Stillinger-Weber (force field) predicts that wurtzite CdSe (+2% uniaxial strain parallel to [0001]) has an energy difference ΔE with respect to the unstrained lattice of 3.004 meV/atom and a σ (uniaxial, tension positive) of 1.742 GPa.

DFT-PBE predicts that In2SeS [Pmn2_1, no. 31] has an a-axis length of 4.087 angstrom, a unit-cell edge length b of 4.939 angstrom, a unit cell dimension c of 10.86 angstrom, a crystal density of 5.161 g cm⁻³ and a mean NN distance of 2.587 angstrom.

PET-MAD-S 1.6 (machine-learned potential) predicts that zinc-blende AlP [F-43m] (+2.4% biaxial strain in the (110) plane) has an atomic volume of 21.3 A^3/atom.

DFT-PBEsol gives In3GaP4 [Amm2, no. 38] an a-axis length of 4.078 angstrom, a unit-cell edge length b of 8.162 angstrom, a unit cell dimension c of 11.55 angstrom, a crystal density of 4.650 g cm⁻³, a mean NN distance of 2.453 angstrom and a shortest P–neighbor distance in the first coordination shell of 2.389 angstrom.

PET-MAD-S 1.6 (machine-learned potential) predicts that GeSi2O6 [C2, no. 5] (under +3% shear between [100] and [010]) has an energy difference ΔE with respect to the unstrained lattice of 1.117 meV/atom and a τ of 0.886 GPa.

SevenNet-l3i5 (machine-learned potential) gives zinc-blende CdS [F-43m] (+2% uniaxial strain along [111], other dimensions held) (remark: without LO-TO splitting) a highest Γ-point phonon frequency of 208 1/cm. Experiment gives CdS (F-43m) a highest zone-centre phonon of 246 cm⁻¹ (film, 4.1 nm, 100 K, in situ resonant Raman).

DFT-PBE gives InGa2N3 [I-4m2, no. 119] a Voigt–Reuss–Hill shear modulus of 78.99 GPa, an E_VRH of 201.5 GPa, a C11 of 279.2 GPa, a C12 of 49.93 GPa and a C13 of 118.5 GPa.

DFT-PBE gives orthorhombic LaInO3 (+0.75% uniaxial strain parallel to [010]) an atomic volume of 14.5 A^3/atom. Experimentally, unstrained LaInO3 (Pnma) has a volume of 13.97 Å³/atom (295 K, diffraction).